First-principles data

Li4CuCl5 (R3m)
functional: GGA-PBEsol
average volume per atom: 19.6 Å^3/atom

Cs2LiVI6 (P-3m1), +1% uniaxial strain along [0001]
functional: MS0
mean density of states in a window of roughly ±0.2 eV centred on E$_F$: 0.509 states/eV per atom
near-E$_F$ spin polarization: 99.96 %
largest local magnetic moment (spin contribution): 2.027 μ_B

C$_{18}$H$_{10}$Cl$_2$N$_2$ (P2$_1$/c, monoclinic)
functional: rVV10
remark: doubtful
conduction-band effective mass: 3.60 mₑ

YScTl$_2$S$_4$ (P2/m, monoclinic)
functional: PET-OMAD-S (machine-learned potential)
ΔE$_f$: -1.46 eV/atom

Na$_2$O (P$\bar{3}$m1, trigonal)
functional: MN12-L
calculated VBM–CBM gap: 0.80 eV

Ga$_5$Al$_2$P$_3$Sb$_4$ (R3m, rhombohedral)
functional: DFT-LDA
ΔE$_f$: -0.23 eV/atom

Co4NiCu5 (Cm), +2.4% biaxial strain in the (100) plane
functional: GGA-PBEsol
longest Ni bond length in the first coordination shell: 2.596 Å
strain component in the direction normal to (100): -2.014 %

RuSe2 (P42/mnm)
functional: GGA-PBEsol
average volume per atom: 19.8 Å^3/atom
experiment: RuSe2 (Pa-3): volume = 17.41 Å³/atom (diffraction)

LaGa$_2$ (P6/mmm, hexagonal), (11$\bar{2}$0) in-plane biaxial strain of -3.6%
functional: GGA-PBEsol
lattice parameter a: 4.202 Å
lattice parameter c: 4.210 Å
crystallographic density D$_x$: 6.990 g/cm^3
mean distance to the closest neighbouring atom: 2.671 Å
minimum distance from Ga to its nearest neighbors: 2.420 Å
longest Ga bond length in the first coordination shell: 2.481 Å
experiment: unstrained LaGa2 (AlB2 type, P6/mmm): a = 4.32, c = 4.416 Å

Sc$_2$CoSnGe (C2/m, monoclinic)
functional: DFT-LDA
mean density of states in a window of roughly ±0.2 eV centred on E$_F$: 0.632 states/eV per atom

GeSiO$_4$ (Pmmm, orthorhombic)
functional: PBE0
calculated VBM–CBM gap: 5.74 eV

NbMo3SSe7 (P3m1), +0.8% biaxial strain in the (0001) plane
functional: r2SCAN+rVV10
mean density of states in a window of roughly ±0.4 eV centred on E$_F$: 0.217 states/eV per atom
strain energy: 1.827 meV per atom
half-trace of the in-plane stress tensor (compression negative): 1.754 GPa

Zr$_4$HfAlN$_6$ (C2/m, monoclinic), biaxially strained by +1% in the (001) plane, cell otherwise fixed
functional: r²SCAN
mean density of states in a window of roughly ±0.4 eV centred on E$_F$: 0.256 states/eV per atom
strain energy: 3.440 meV per atom
half-trace of the in-plane stress tensor (compression negative): 4.227 GPa

AgBi$_2$Sb (Pmmm, orthorhombic)
functional: GGA-PBEsol
calculated VBM–CBM gap: 0.00 eV

Cd$_2$SnSiAs$_4$ (Aem2, orthorhombic)
functional: SCAN
remark: doubtful: it includes the strain energy of another functional's geometry
ΔE$_f$: -0.13 eV/atom

SiC (P3m1, trigonal), biaxially strained by +2% in the (11$\bar{2}$0) plane, cell otherwise fixed
functional: revTPSS
directional harmonic mean hole mass ⟨1/m$_h$*⟩⁻¹: 0.598 mₑ
experiment: unstrained SiC (4H, P63mc): hole mass = 1 m_e (300 K)